DFT results

chalcopyrite CuBSe2 (space group I-42d, No. 122), (001) biaxial strain, ε = -4.5% | SOGGA11 | volume: 16 Å³/atom
tetragonal cesium thallium scandium chloride (Cs2TlScCl6) (space group P4/mmm, No. 123) | PBEsol | volume: 32 Å³/atom
tetragonal silver indium tin antimonide (Ag4InSnSb2) (space group P-4m2, No. 115) | PBEsol | volume: 21 Å³/atom
orthorhombic CoAsS (cobalt arsenic sulfide) (space group Pmn2_1, No. 31), relaxed from the Pmn2_1 phase | PBEsol | volume: 14 Å³/atom; vs experiment: CoAsS (Pca21): volume = 14.49 Å³/atom (diffraction)
monoclinic CH3F (space group P2_1/c, No. 14), 2 GPa | HSE06+D3(BJ) (remark: doubtful: the cells may differ in a second way, such as a distortion that only some of them made, so their differences needn't come from the stated change) | volume: 8 Å³/atom
monoclinic As1 Sb1 Se1 Te2 (space group C2, No. 5) | PBEsol | volume: 28 Å³/atom
KInF3 (space group R3) | PBEsol | volume: 19 Å³/atom
In3AlSb3P (space group P3m1) | r2SCAN | volume: 31 Å³/atom
CaZn2O3 (space group P3m1) | rigid-ion Morse (force field) | volume: 14 Å³/atom
AgCu8 (space group P-31m), -0.5% uniaxial strain along [1-100] | PBEsol | volume: 12 Å³/atom
zincblende beryllium sulphide | HSE06 | volume: 14 Å³/atom
tetragonal Cd3 Hg1 S3 Se1 (space group P4/mmm, No. 123) | LDA | volume: 20 Å³/atom